Calculations on CsNb(AsO4)2 (space group C2/m) with r²SCAN+rVV10 yield a density of 4.05 g/cm³, an E_compound − E_competing phases of 17 meV/atom and a cohesive energy of 5.01 eV atom⁻¹.
With r²SCAN+rVV10, for the best-conducting or the mean polarisation, we obtain for Cd₇Sb₂ (space group R-3m) an energy of the first plasmon for the polarisation of highest conductivity or averaged over polarisations of 8.81 eV.
Calculations on ZnSiSbAs (space group Cc) with r2SCAN yield a formation energy of -0.1 eV atom⁻¹.
Experimentally, BiNbO4 (P-1) has a band gap of 3.36 eV (powder, diffuse reflectance). With r2SCAN, we obtain for BiNbO4 (space group Pnna) a theoretical Eg^dir of 3.54 eV.
With r²SCAN+rVV10, we obtain for CsSiI₃ (space group R3m) a mean atomic volume of 41 A^3/atom.
Calculations on Sr₂CdZnO₄ (space group Cm) with r2SCAN yield an E_compound − E_competing phases of 20 meV/atom.
With r²SCAN+rVV10, we obtain for Cs₄SnSiP₄ (space group C2) a density of 3.89 g/cm³ and a cohesive energy of 3.13 eV atom⁻¹.
Calculations on Si₁₂O₂₃ (space group P2₁) with r2SCAN yield a density of 2.34 g/cm³, an E_compound − E_competing phases of 39 meV/atom and a cohesive energy of 6.41 eV atom⁻¹.